Calculations on an isolated sheet of bismuth(III) sulfide (+2% in-plane biaxial strain) with LDA yield a conduction-band effective mass of 0.21 m_0.
With PBEsol, we obtain for Cl6 Cs1 Ge2 K1 (P4/mmm) an enthalpy of formation of -1.36 eV/atom.
With PBE, we obtain for In1 O3 Sc1 (P6₃/mmc) a mean atomic volume of 13.2 Å³/atom.
With PBEsol, we obtain for stannite-type CZTSe a mean atomic volume of 22.7 Å³/atom. Measurements on it find a volume of 22.93 Å³/atom (diffraction).
With rSCAN, we obtain for Li2 O7 P2 Pd1 (Imma) (remark: doubtful: it includes the strain energy of another functional's geometry) an enthalpy of formation of -2.20 eV/atom.
Calculations on WC-type tungsten mononitride (+1.2% uniaxial strain parallel to [11̄00]) with PBE yield a mean atomic volume of 10.4 Å³/atom. Experimentally, unstrained WN (P-6m2) has a volume of 10.23 Å³/atom (diffraction).
Calculations on Fe2 Mn1 (I4/mmm) (-3% uniaxial strain parallel to [110]) with LAK (remark: doubtful) yield a mean atomic volume of 14.0 Å³/atom.
With WC, we obtain for HfTa2Si6 (C222) (+0.8% biaxial strain in the (010) plane) a density of states within about 0.2 eV of the Fermi energy of 0.221 states/eV per atom.